Computed values

With PBEsol+DMFT, we obtain for rhombohedral Fe5Al2 in R-3m a largest lasting moment of a d shell in the paramagnet of 2.281 μB and a largest instantaneous moment of a d shell of 2.588 μB.

Calculations on tetragonal CrAu3 in I4/mmm with N12 yield a density of states within about 0.4 eV of the Fermi level of 0.402 states/eV per atom and a largest spin moment on one atom of 3.547 μB.

With DFT (PBEsol), we obtain for monoclinic W5Al in C2/m a bulk modulus of 273 GPa.

Calculations on a neutral missing nitrogen atom (v_N) in hexagonal Hf4SnAsN2 in P-6m2 (vs. pure elements, 32 atoms/cell) with DFT (r2SCAN) (remark: doubtful) yield a formation energy of 3.9 eV.

Calculations on strontium at the hafnium position (Sr_Hf) (15-fold site) in trigonal Hf5Si3 in P-31m (sublattice concentration 1/30) with r²SCAN+SOC (remark: doubtful: it includes the strain energy of another functional's geometry) yield a substitution energy of 2.6 eV.

With vdW-DF, we obtain for monoclinic Ti3Co in C2/m a density of states within about 0.4 eV of the Fermi level of 1.290 states/eV per atom.

Calculations on tantalum at the niobium position (Ta_Nb) in cubic FeNbF6 in Fm-3m (sublattice concentration 1/4) with DFT (r2SCAN) yield a lattice constant a of 8.019 Å, a mean distance from the doped site to its 6 nearest neighbours of 1.927 Å and a change in volume per atom of 0.944 %.

With hybrid DFT (HSE06), we obtain for trigonal Ba3SrNb2O9 in P-3m1 a lattice constant a of 5.929 Å and a lattice constant c of 7.703 Å.

With DFT (PBEsol), we obtain for orthorhombic Sr6SiGeO2 in Pmn21 a calculated band gap of 0.3 eV.

Calculations on bismuth at the silicon position (Bi_Si) in tetragonal AgCuCdSiTe4 in I-4 (sublattice concentration 1/5) with r²SCAN+D4 yield a calculated widest gap near the Fermi level of 0.584 eV and a calculated gap between filled and empty levels of 0.036 eV.

With r²SCAN+rVV10, we obtain for Cl substituting for F (site 2 of 4) in BaFe2F8 in C2 (1 in 24) a net spin moment of the cell of 0.000 μB and a largest spin moment on one atom of 4.123 μB.

With rVV10, we obtain for ZrCo2Al in Fm-3m a magnetic moment of 0.3 μB/atom. As measured, it has a saturation moment per atom of 0.1975 μB.

With PET-OMAD-S (machine-learned potential), we obtain for tetragonal SnTe3 in P4/nmm a volume of 31 Å³/atom.

With hybrid DFT (HSE06), we obtain for the (001) surface of Ti3VC3 in Cmcm (10.8 Å film) a work function of 3.9 eV.

With rSCAN, we obtain for a neutral missing germanium atom (v_Ge) (next to 2 Ge and 2 Si) in tetragonal Ge3Si2 in I41/amd (30-atom cell, Si-rich growth conditions) (remark: doubtful: it includes the strain energy of another functional's geometry) a formation energy of 3.1 eV.

With BLYP, we obtain for the (100) surface of BaSr3Pd in I4mm (9.1 Å film) (remark: doubtful: it includes the strain energy of another functional's geometry) a surface energy of 0.4 J/m2.